{"compound": "C₁₀H₉BrClNO₂", "space_group": "#4", "experiment": "volume = 10.69 Å³/atom (110 K, diffraction)", "method": "r2SCAN+rVV10+SOC", "volume [Å³/atom]": 10}
{"compound": "UPt", "space_group": "#63", "system": "biaxial ε∥ = +1.2%, (001) plane", "method": "GGA-PBEsol", "remark": "doubtful: a label or description may not fit the structure that was computed", "longest distance from U to its first shell of neighbours [Å]": 3.007}
{"compound": "Ge₄SeTe₃", "space_group": "#8", "system": "biaxial ε∥ = -3.6%, (001) plane", "method": "HSE", "calculated band gap [eV]": 0.4}
{"compound": "Te2O2SeS", "space_group": "Pm", "system": "+1% biaxial strain in the (001) plane", "method": "HSE06+D3", "longest distance from S to its first shell of neighbours [Å]": 2.494}